DFT results

Within DFT-r2SCAN, A15 iron is found to have a computed band gap Eg of 0.0 eV. In the lab, Fe (Im-3m) shows a band gap of 0 eV (a metal, no gap).
Within DFT-HSE06, Lu3Mg2VS8 (space group R-3m) is found to have a computed band gap Eg of 2.1 eV.
Within DFT-r2SCAN, Mg4PdAgAu2 (space group R-3m) is found to have a computed band gap Eg of 0.0 eV.
LaPd6Pt6 (space group Immm) was studied in DFT-r2SCAN, where its computed band gap Eg equals 0.0 eV.
Pu2AsI2 (space group P-3m1) was studied in r2SCAN+rVV10, where its computed band gap Eg equals 0.0 eV.
AcBiO4 (space group I4_1/a) was studied in DFT-HSE06, where its computed band gap Eg equals 2.7 eV.
VRuP (space group P-62m) was studied in DFT-HSE06, where its computed band gap Eg equals 0.0 eV.
Within DFT-r2SCAN, BaLaZn4 (space group Imm2) is found to have a computed band gap Eg of 0.0 eV.